r2SCAN+D3(BJ) gives 1T-TiSe2 (at 0.5 GPa) a C13 of 16.57 GPa, a C33 of 47.20 GPa and a C44 of 17.29 GPa. Experiment gives TiSe2 (P-3m1) at ambient pressure a C33 of 39 GPa. Experiment gives TiSe2 (trigonal, P-3m1) at ambient pressure a C44 of 14.3 GPa (single crystal, inelastic neutron scattering).

HSE06 gives Pd2AuSn [P4/mmm] (remark: doubtful: it relaxed to a cell whose proportions differ from the given one's by over 8%) a C13 of 150.4 GPa, a C33 of 169.9 GPa, a C44 of 68.38 GPa, a polycrystalline Poisson's ratio ν (Hill average) of 0.411, a polycrystalline P-wave velocity of 3.767 km s⁻¹ and a vt (polycrystal) of 1.462 km s⁻¹.

r²SCAN predicts that Ca3TeO6 [R-3] has a C13 of 59.77 GPa, a C33 of 189.4 GPa, a C44 of 58.52 GPa, a polycrystalline Poisson's ratio ν (Hill average) of 0.272, a polycrystalline P-wave velocity of 6.838 km s⁻¹ and a vt (polycrystal) of 3.830 km s⁻¹.

PBEsol gives Ag8Co [I4/mmm] (remark: not the ground state) a C13 of 110.7 GPa, a C33 of 141.9 GPa, a C44 of 50.85 GPa, a maximum spin magnetic moment on a single atom of 1.730 μB, a polycrystalline Poisson's ratio ν (Hill average) of 0.379 and a polycrystalline P-wave velocity of 3.956 km s⁻¹.

r²SCAN gives Ti3WRu3Co [P4mm] a C13 of 160.4 GPa, a C33 of 379.2 GPa, a C44 of 106.1 GPa, a maximum spin magnetic moment on a single atom of 1.753 μB, a polycrystalline Poisson's ratio ν (Hill average) of 0.293 and a polycrystalline P-wave velocity of 6.175 km s⁻¹.

HSE06 predicts that Cs2SCl4Br2 [I4/mmm] has a C13 of 6.08 GPa, a C33 of 13.07 GPa, a C44 of 5.71 GPa, a polycrystalline Poisson's ratio ν (Hill average) of 0.262, a polycrystalline P-wave velocity of 2.219 km s⁻¹ and a vt (polycrystal) of 1.261 km s⁻¹.

r²SCAN predicts that Sr2Ag2MgO2Se2 [I4/mmm] has a C13 of 41.50 GPa, a C33 of 93.88 GPa, a C44 of 37.92 GPa, a polycrystalline Poisson's ratio ν (Hill average) of 0.254, a polycrystalline P-wave velocity of 4.630 km s⁻¹ and a vt (polycrystal) of 2.660 km s⁻¹.

r²SCAN gives Sr2NiO3F [P4/nmm] a C13 of 73.61 GPa, a C33 of 178.0 GPa, a C44 of 46.96 GPa, a maximum spin magnetic moment on a single atom of 0.879 μB, a polycrystalline Poisson's ratio ν (Hill average) of 0.286 and a polycrystalline P-wave velocity of 5.927 km s⁻¹.

PBEsol gives MnCoP [P-62m] (on the lattice of MnRhP) a C13 of 41.38 GPa, a C33 of 165.4 GPa, a C44 of 61.28 GPa, a maximum spin magnetic moment on a single atom of 3.093 μB, a polycrystalline Poisson's ratio ν (Hill average) of 0.197 and a polycrystalline P-wave velocity of 5.181 km s⁻¹.

PBEsol predicts that Cs2NaP [P63/mmc] has a C13 of 8.06 GPa, a C33 of 5.13 GPa, a C44 of 9.49 GPa, a polycrystalline Poisson's ratio ν (Hill average) of 0.225, a polycrystalline P-wave velocity of 2.150 km s⁻¹ and a vt (polycrystal) of 1.281 km s⁻¹.

r²SCAN predicts that CoPtNi2Al4 [P4mm] has a C13 of 161.8 GPa, a C33 of 240.8 GPa, a C44 of 123.5 GPa, a maximum spin magnetic moment on a single atom of 0.823 μB, an element-resolved orbital moment for the most magnetic element of 0.021 μB and a polycrystalline Poisson's ratio ν (Hill average) of 0.322.

vdW-DF-C09 gives BaPbTe2 [P4/mmm] a C13 of 4.40 GPa, a C33 of 92.36 GPa, a C44 of 4.68 GPa, a polycrystalline Poisson's ratio ν (Hill average) of 0.305, a polycrystalline P-wave velocity of 2.929 km s⁻¹ and a vt (polycrystal) of 1.552 km s⁻¹.

LDA gives MnPt5Sb [P4/mmm] a C13 of 178.9 GPa, a C33 of 298.9 GPa, a C44 of 87.10 GPa, a maximum spin magnetic moment on a single atom of 3.719 μB, a magnetocrystalline anisotropy energy (positive for an easy axis) of -0.092 meV/atom and a magnetocrystalline anisotropy energy density (positive for an easy axis) of -0.917 MJ/m³.

LDA predicts that Ca2BiI [R-3m] has a C13 of 20.82 GPa, a C33 of 42.57 GPa, a C44 of 20.16 GPa, a polycrystalline Poisson's ratio ν (Hill average) of 0.258, a polycrystalline P-wave velocity of 3.221 km s⁻¹ and a vt (polycrystal) of 1.840 km s⁻¹.

r²SCAN gives Ba5Bi2OTe [P4/mmm] a C13 of 17.38 GPa, a C33 of 58.77 GPa, a C44 of 15.17 GPa, a polycrystalline Poisson's ratio ν (Hill average) of 0.254, a polycrystalline P-wave velocity of 3.177 km s⁻¹ and a vt (polycrystal) of 1.825 km s⁻¹.

PBEsol predicts that Pu5Si3 [I4/mcm] has a C13 of 34.51 GPa, a C33 of 118.9 GPa, a C44 of 2.27 GPa, a maximum spin magnetic moment on a single atom of 4.920 μB and a polycrystalline Poisson's ratio ν (Hill average) of 0.401.

r2SCAN+rVV10 predicts that ZrS2 [P63mc] has a C13 of 9.75 GPa, a C33 of 34.90 GPa, a C44 of 6.76 GPa and a polycrystalline Poisson's ratio ν (Hill average) of 0.250.

r²SCAN predicts that CsSrBi [P4/nmm] (at 3 GPa) has a C13 of 21.13 GPa, a C33 of 40.52 GPa, a C44 of 1.00 GPa and a polycrystalline Poisson's ratio ν (Hill average) of 0.411.

r²SCAN gives Ba2Lu2O5 [P4/mmm] a C13 of 61.34 GPa, a C33 of 135.3 GPa, a C44 of 41.86 GPa and a polycrystalline Poisson's ratio ν (Hill average) of 0.363.

rVV10 predicts that FePt5Zn4 [P4/mmm] has a C13 of 144.0 GPa, a C33 of 209.7 GPa, a C44 of 74.84 GPa, a maximum spin magnetic moment on a single atom of 3.071 μB, a magnetocrystalline anisotropy energy (positive for an easy axis) of -0.214 meV/atom and a magnetocrystalline anisotropy energy density (positive for an easy axis) of -2.308 MJ/m³.

PBEsol gives KLaS2 [R-3m] a C13 of 23.24 GPa, a C33 of 55.94 GPa, a C44 of 22.05 GPa, a polycrystalline Poisson's ratio ν (Hill average) of 0.253, a polycrystalline P-wave velocity of 4.493 km s⁻¹ and a vt (polycrystal) of 2.583 km s⁻¹.

r²SCAN gives Hf2MoMn3 [R-3m] (remark: doubtful) a C13 of 92.70 GPa, a C33 of 302.6 GPa, a C44 of 64.19 GPa, a maximum spin magnetic moment on a single atom of 2.208 μB, a polycrystalline Poisson's ratio ν (Hill average) of 0.270 and a polycrystalline P-wave velocity of 4.843 km s⁻¹.

r2SCAN+D3(BJ) gives GaAlSe2 [P-6m2] a C13 of 9.10 GPa, a C33 of 32.76 GPa, a C44 of 8.87 GPa and a polycrystalline Poisson's ratio ν (Hill average) of 0.241.

r²SCAN gives Cd3Zn2Se4Te [R3m] a C13 of 35.69 GPa, a C33 of 95.84 GPa, a C44 of 15.47 GPa, a polycrystalline Poisson's ratio ν (Hill average) of 0.343, a polycrystalline P-wave velocity of 3.724 km s⁻¹ and a vt (polycrystal) of 1.823 km s⁻¹.

r²SCAN gives RbBaAs [P-62m] a C13 of 13.65 GPa, a C33 of 46.39 GPa, a C44 of 8.83 GPa, a polycrystalline Poisson's ratio ν (Hill average) of 0.377, a polycrystalline P-wave velocity of 2.766 km s⁻¹ and a vt (polycrystal) of 1.230 km s⁻¹.

PBEsol gives ZrNi7 [P-6m2] a C13 of 141.9 GPa, a C33 of 347.6 GPa, a C44 of 60.88 GPa, a maximum spin magnetic moment on a single atom of 0.293 μB, a polycrystalline Poisson's ratio ν (Hill average) of 0.349 and a polycrystalline P-wave velocity of 5.704 km s⁻¹.

r²SCAN predicts that Sc2TiIn [P4/mmm] has a C13 of 72.47 GPa, a C33 of 88.55 GPa, a C44 of 82.69 GPa, a polycrystalline Poisson's ratio ν (Hill average) of 0.289, a polycrystalline P-wave velocity of 5.140 km s⁻¹ and a vt (polycrystal) of 2.801 km s⁻¹.

PBEsol gives ScGeTaO6 [P42nm] a C13 of 143.3 GPa, a C33 of 466.9 GPa, a C44 of 99.36 GPa, a polycrystalline Poisson's ratio ν (Hill average) of 0.287, a polycrystalline P-wave velocity of 7.351 km s⁻¹ and a vt (polycrystal) of 4.018 km s⁻¹.

r²SCAN predicts that Zn7CuO8 [P4/mmm] has a C13 of 164.6 GPa, a C33 of 269.1 GPa, a C44 of 92.11 GPa, a polycrystalline Poisson's ratio ν (Hill average) of 0.339, a polycrystalline P-wave velocity of 6.424 km s⁻¹ and a vt (polycrystal) of 3.170 km s⁻¹.

PBEsol gives Hf2NbMn3 [R-3m] a C13 of 145.9 GPa, a C33 of 296.9 GPa, a C44 of 48.88 GPa, a maximum spin magnetic moment on a single atom of 0.868 μB, a polycrystalline Poisson's ratio ν (Hill average) of 0.362 and a polycrystalline P-wave velocity of 4.781 km s⁻¹.

vdW-DF2 gives BaSrLi2S2F2 [P4mm] a C13 of 31.43 GPa, a C33 of 66.84 GPa, a C44 of 27.68 GPa, a polycrystalline Poisson's ratio ν (Hill average) of 0.258, a polycrystalline P-wave velocity of 4.799 km s⁻¹ and a vt (polycrystal) of 2.742 km s⁻¹.

r²SCAN gives Ga2AlAs2P [P3m1] a C13 of 32.76 GPa, a C33 of 176.6 GPa, a C44 of 39.72 GPa, a polycrystalline Poisson's ratio ν (Hill average) of 0.243, an empirical-model Hv of 7.395 GPa and a polycrystalline P-wave velocity of 5.742 km s⁻¹.